cubic TaC in F-43m, cubic, at a pressure of 3 GPa
functional: PBEsol
density: 11.77 g/cc
average nearest-neighbor distance: 2.068 Å
min. NN distance for Ta: 2.068 Å
measured: TaC (Fm-3m) at ambient pressure: density 14.48 g/cm³ (theoretical density)

rhombohedral Y2ScAlN4 in R3m, rhombohedral
functional: PET-OMat-S+D3(BJ) (machine-learned potential)
VRH shear modulus G: 112.9 GPa
polycrystalline Young's modulus (Hill): 281.0 GPa
elastic constant C11: 331.5 GPa
elastic constant C12: 125.9 GPa
elastic constant C13: 87.16 GPa
elastic constant C33: 391.1 GPa

ScBiAl2O6 in R3
functional: LDA
mean atomic volume: 10.1 Å³ per atom

tetragonal HfTiO4 in P-4m2, tetragonal
functional: GW (G₀W₀@PBE)
theoretical band gap: 3.90 eV
measured: HfTiO4 (orthorhombic, Pbcn): optical gap 3.42 eV (film, annealed, indirect allowed transition, XPS Hf:Ti 0.38:0.62, optical absorption)

cubic EuTe in Fm-3m, cubic
functional: PBEsol
formation energy: -1.70 eV/atom
measured: formation enthalpy -389.9 kJ/mol (rock-salt, 298 K)

trigonal Cu2InGaO4 in P-3m1, trigonal, (0001) in-plane biaxial strain of -2.4%
functional: HSE06
theoretical band gap: 1.73 eV

CsI in Fm-3m
functional: GW (G₀W₀@PBE)
theoretical min. direct gap: 6.017 eV
measured: CsI (Pm-3m): band gap 6.2 eV

tetragonal LaAlSi in I4_1md, tetragonal
functional: PET-OMat-S (machine-learned potential)
formation energy: -0.67 eV/atom